BP, neutral B-on-P antisite defect in a sheet, 32-atom supercell by GGA-PBE => ionization potential 5.36 eV
monoclinic GeSi2C3 (space group Cm, no. 8), neutral vacancy on the Si sublattice (site 3 of 4), 36 atoms per supercell, pure elements as reference by GGA-PBEsol => energy of formation 1.67 eV
monoclinic NiAl (space group C2/m, no. 12) by SevenNet-0 (machine-learned potential) => mean atomic volume 12.5 Å³/atom; vs measured: NiAl (Pm-3m): volume = 11.96 Å³/atom (diffraction)
hexagonal TiMoS4 (space group P-6m2, no. 187), neutral Mo-on-S antisite defect (next to 3 Mo), 24-atom supercell by rev-vdW-DF2 => average outward displacement of the defect's nearest neighbors -0.162 angstrom, largest atomic shift in the host crystal 0.280 angstrom
rhombohedral ordered In0.4Ga0.6P (space group R3m, no. 160) by GGA-PBEsol => directionally averaged hole effective mass (harmonic mean) 0.205 m_0
Sn2SSe3 (space group Pc), sheet, 2 layers by rev-vdW-DF2 (remark: doubtful) => electron effective mass m* 0.33 m_0
Ag4LiZn3 (space group Im-3m) by GGA-PBEsol => enthalpy of formation -0.13 eV/atom
CoNiSi4 (space group R-3m), Ge substituting for Si (4-fold site), 6.25% Ge by r²SCAN => cell parameter a 3.781 angstrom, lattice constant c 18.55 angstrom, mean distance between the dopant and its 4 nearest neighbours 2.348 angstrom, ΔV_atom/V_atom 0.954 %
hexagonal TaMoS4 (space group P-6m2, no. 187), substitutional P on the S site (next to 3 Mo), on 1 of 16 sublattice sites by PBE+D3(BJ) => cell parameter a 3.237 angstrom, lattice constant c 11.86 angstrom, mean distance between the dopant and its 3 nearest neighbours 2.420 angstrom, ΔV_atom/V_atom -0.680 %
BAlN2 (space group P3m1), (11-20) surface, 5.7 Å film by CHGNet 0.3.0 (machine-learned potential) => surface energy σ -0.03 J/m2
TiNbAlC (space group P-6m2) by PET-OMAD-S (machine-learned potential) => enthalpy of formation -0.69 eV/atom
Bi4Sb3As (space group R3m) by GGA-PBEsol => mixing energy relative to BiSb and BiAs in the R3m structure 16.62 meV per atom
orthorhombic Cd3MnTe4 (space group Pmm2, no. 25), substitutional I on the Te site (next to 3 Cd and 1 Mn), on 1 of 16 sublattice sites by LDA (remark: doubtful) => total spin magnetic moment of the cell 0.062 Bohr magnetons, highest spin moment of any atom 4.565 Bohr magnetons
monoclinic ordered HfGe0.5Si0.5O4 (space group C2/m, no. 12) by GGA-PBEsol => electron effective mass m* 0.39 m_0
orthorhombic WRuO4 (space group Cmmm, no. 65) by PET-MAD-S 1.6 (machine-learned potential) => mean atomic volume 10.9 Å³/atom
corundum V2O3 by MACE-MPA-0 (machine-learned potential) (remark: doubtful: it relaxed to a cell whose proportions differ from the given one's by over 8%) => mean atomic volume 10.7 Å³/atom; vs measured: volume = 9.86 Å³/atom (diffraction)
covellite CuS (space group P63/mmc), neutral Cu vacancy (3-fold site), 36-atom cell by GGA-PBE => electronic DOS in a window of about ±0.4 eV centered on the Fermi energy 0.393 states/eV per atom
orthorhombic Y2AlSi2 (space group Immm, no. 71), (100) face, 6.1 Å thick film by LDA (remark: doubtful) => electronic DOS in a window of about ±0.2 eV centered on the Fermi energy 0.715 states/eV per atom
Pd3Fe (space group Pmmn), (100) surface, 8.9 Å film by GGA-PBE => average nearest-neighbor distance ⟨dNN⟩ 2.662 angstrom, extent of the slab's atomic coordinates along the surface normal 6.757 angstrom, minimum nearest-neighbour distance 2.604 angstrom
orthorhombic TiSiO4 (space group Cmmm, no. 65), (100) face, 15.7 Å thick film by HSEsol => calculated lowest direct band-gap energy E_dir 2.406 eV
rhombohedral ordered In0.5Ga0.5Se0.5Te0.5 (space group R3m, no. 160) by GGA-PBEsol => electron effective mass m* 0.08 m_0
trigonal InGa5P5Sb (space group P3m1, no. 156), neutral interstitial Sb, 36 atoms per supercell, pure elements as reference by MS2 (remark: doubtful: it includes the strain energy of another functional's geometry) => energy of formation 3.55 eV
cubic VCoSi (space group F-43m, no. 216) by MACE-MPA-0 (machine-learned potential) (remark: without LO-TO splitting) => ω_max(Γ) 333 cm^-1
Ti4NbAl2C3 (space group R3m), V substituting for Ti (site 3 of 4), 25% V by GGA-PBE => electronic DOS in a window of about ±0.4 eV centered on the Fermi energy 0.403 states/eV per atom